[PET-OMat-S (machine-learned potential)] cubic boron monoarsenide in F4̄3m, ε_biax = +2% in the (110) plane (remark: without LO-TO splitting): top optical phonon = 676 cm-1; vs observed: unstrained BAs (zinc blende, F-43m): highest zone-centre phonon 697.7 cm⁻¹ (single crystal, Raman spectroscopy)
[GFN1-xTB (tight binding)] tungstenite (tungsten(IV) sulfide) in P6₃/mmc, under +2.25% shear between [0001] and [11̄00] (remark: doubtful: it relaxed to a cell whose proportions differ from the given one's by over 8%; without LO-TO splitting): top optical phonon = 450 cm-1; vs observed: WS2 (P63/mmc): highest zone-centre phonon 438 cm⁻¹ (at 300 K, by infrared reflectance, on a pressed pellet)
[MACE-MPA-0 (machine-learned potential)] rhombohedral Pb₅S₄Se in R3m (remark: without LO-TO splitting): top optical phonon = 240 cm-1
[r2SCAN meta-GGA] rhombohedral Ga₂PAs in R3̄m (remark: without LO-TO splitting): top optical phonon = 379 cm-1
[PET-OMAD-S (machine-learned potential)] hexagonal CaAuP in P6₃/mmc (remark: without LO-TO splitting): top optical phonon = 262 cm-1
[GGA-PBEsol] monoclinic In₂Te in C2/m (remark: without LO-TO splitting): top optical phonon = 108 cm-1
[PET-OMat-S (machine-learned potential)] rhombohedral ZnAl₄Sb₄S in R3m (remark: without LO-TO splitting): top optical phonon = 421 cm-1
[GGA-PBEsol] orthorhombic PdPt₅Ag₂ in Immm (remark: without LO-TO splitting): top optical phonon = 222 cm-1